Simulation summary

PET-OMAD-S (machine-learned potential) predicts that MgZnO2 in R3m has a bulk elastic modulus of 129 GPa.

DFT-PBE gives monoclinic PdCoSi₂ in P2₁, #4 (in the unit cell of CoNiSi₂) a mean nearest-neighbour distance of 2.321 Å and a mean Pd-site bond distance (CN = 13) of 2.571 Å.

DFT-PBE predicts that cubic AlCuCo in F-43m, #216 (biaxially strained by +1.5% in the (111) plane) has an electronic density of states near the Fermi level (within about 0.2 eV) of 1.034 states/eV per atom, a mean Fermi speed of 2.565 10⁵ m/s, a spin polarization around the Fermi energy of -44.37 %, a maximum local spin moment of 0.776 μ_B, a total energy per atom referenced to zero strain of 0.302 meV atom⁻¹ and a half-trace of the in-plane stress tensor (compression negative) of 0.354 GPa.

DFT (r2SCAN) gives Ta4AlSiC2 in Pm (at 20 GPa) an electronic density of states near the Fermi level (within about 0.2 eV) of 0.314 states/eV per atom.

hybrid DFT (HSE06) predicts that monoclinic TiZrO₄ in P2/c, #13 (remark: doubtful: the step to a band edge, which was taken from another method's bands, may not hold here) has a calculated energy band gap of 4.41 eV. Experiment gives TiZrO4 (alloy, Pbcn) a band gap of 3.65 eV (diffuse reflectance at room temperature).

DFT (LDA) predicts that AgAl3 in P-6m2 has a volume per atom of 15.9 Å³/atom.

DFT-PBEsol gives monoclinic AgMo₇ in C2/m, #12 (biaxially strained by +2% in the (001) plane) a calculated energy band gap of 0.00 eV.

PBE+D3(BJ) predicts that LaOBiS2 in P4/nmm (+1.5% uniaxial strain along [110], other dimensions held) has a frequency of the lowest Γ-point optical mode (negative values denote imaginary frequencies) of -76.49 cm^-1.

DFT-PBE gives cubic perovskite PbRbI₃ a density ρ of 4.290 g/cm3, a mean nearest-neighbour distance of 3.459 Å, a length of lattice vector a of 6.388 Å and a mean Rb-site bond distance (CN = 12) of 4.517 Å.

SevenNet-0 (machine-learned potential) predicts that trigonal MnCr₂P₃ in P-3m1, #164 (remark: doubtful: it relaxed to a cell whose proportions differ from the given one's by over 8%) has a volume per atom of 12.1 Å³/atom.

DFT-PBEsol gives cubic SnCuEr in F-43m, #216 a volume per atom of 21.8 Å³/atom.

PBEsol+SOC gives rhombohedral Ga₃InSb₄ in R3m, #160 a calculated energy band gap of 0.00 eV. As measured, Ga0.75In0.25Sb (alloy, F-43m) has a band gap of 0.5 eV (polycrystal, 300 K, electrical and optical).